DFT results

ordered Ga0.5Al0.5N [R3m], -0.8% (0001) biaxial strain; rev-vdW-DF2; hole effective mass m_h* harmonically averaged over directions 0.502 m₀; strain energy per atom 2.149 meV/atom; mean biaxial stress (tension positive) -3.763 GPa
In3BN4 [R-3m]; LAK; hole effective mass m_h* harmonically averaged over directions 0.602 m₀
NaCl-type barium selenide, [110] axis strained by -1.5%, remaining dimensions unchanged; DFT-PBEsol; hole effective mass m_h* harmonically averaged over directions 0.517 m₀; strain energy per atom 1.954 meV/atom; uniaxial stress σ (positive in tension) -1.078 GPa
half-Heusler lithium zinc arsenide [F-43m]; PBEsol+D3; hole effective mass m_h* harmonically averaged over directions 0.133 m₀
hexagonal lithium phosphide [P63/mmc]; PBE+D3; hole effective mass m_h* harmonically averaged over directions 0.675 m₀
Ca2ZnAs2 [I4/mmm]; TASK; hole effective mass m_h* harmonically averaged over directions 0.411 m₀
cadmium sulfide [P63mc]; PBE+D3; hole effective mass m_h* harmonically averaged over directions 0.326 m₀ [experiment: CdS (phase not stated): hole mass 0.8 m_e (weighted average)]
low quartz (silica), +2% (0001) biaxial strain; DFT-PBEsol (remark: doubtful); hole effective mass m_h* harmonically averaged over directions 3.434 m₀
cadmium metaphosphate [P-31m], using the CdAs2O6 cell parameters; DFT-PBEsol (remark: doubtful); hole effective mass m_h* harmonically averaged over directions 2.082 m₀
InAl2P2As [P3m1]; DFT (LDA); hole effective mass m_h* harmonically averaged over directions 0.222 m₀
2H-tin disulfide [P-3m1], -0.75% (0001) biaxial strain; r2SCAN+rVV10; hole effective mass m_h* harmonically averaged over directions 1.581 m₀; strain energy per atom 1.371 meV/atom; mean biaxial stress (tension positive) -1.277 GPa
YInN2 [P-4m2]; DFT (LDA); hole effective mass m_h* harmonically averaged over directions 0.952 m₀
Mg4Te3Se [Cm]; vdW-DF-C09; hole effective mass m_h* harmonically averaged over directions 0.516 m₀
Rb2NaRhF6 [Fm-3m], on the lattice of K2NaRhF6; DFT-PBEsol (remark: doubtful); hole effective mass m_h* harmonically averaged over directions 6.444 m₀
rutile tin dioxide [P42/mnm], P = 3 GPa; DFT-PBEsol; hole effective mass m_h* harmonically averaged over directions 1.364 m₀; modulus of rigidity (Hill average) 87.99 GPa; E_Hill 231.1 GPa; elastic tensor component C11 242.1 GPa; elastic tensor component C12 181.3 GPa [experiment: SnO2 (P42/mnm) at ambient pressure: shear modulus 101.8 GPa (single crystal, average of measured elastic constants), Young's modulus 263 GPa (298 K), C11 261.7 GPa (single crystal); SnO2 (cassiterite (rutile structure), P42/mnm) at ambient pressure: C12 177.2 GPa (298 K)]
w-boron nitride, -0.8% (11-20) biaxial strain; DFT-PBE; hole effective mass m_h* harmonically averaged over directions 0.693 m₀
α-aluminum hydride, P = 15 GPa; DFT-PBEsol; hole effective mass m_h* harmonically averaged over directions 0.636 m₀; modulus of rigidity (Hill average) 73.45 GPa; E_Hill 177.2 GPa; elastic tensor component C11 192.4 GPa; elastic tensor component C12 39.19 GPa
2H-aluminum phosphide; DFT-r2SCAN; hole effective mass m_h* harmonically averaged over directions 0.471 m₀
Rb3AgBr4 [Pm-3m]; DFT-PBE (remark: doubtful); hole effective mass m_h* harmonically averaged over directions 1.171 m₀
rock-salt barium sulfide [Fm-3m], +1.5% (111) biaxial strain; DFT-r2SCAN; hole effective mass m_h* harmonically averaged over directions 0.648 m₀; strain energy per atom 3.130 meV/atom; mean biaxial stress (tension positive) 1.069 GPa
YScGaN3 [P3m1]; DFT (LDA); hole effective mass m_h* harmonically averaged over directions 0.623 m₀
rutile germanium dioxide; r2SCAN+D3(BJ); hole effective mass m_h* harmonically averaged over directions 1.292 m₀
B1 strontium oxide, -0.5% (111) biaxial strain; GLLB-SC (remark: doubtful); hole effective mass m_h* harmonically averaged over directions 1.329 m₀
defect chalcopyrite HgAl2S4; DFT-r2SCAN (remark: doubtful); hole effective mass m_h* harmonically averaged over directions 2.292 m₀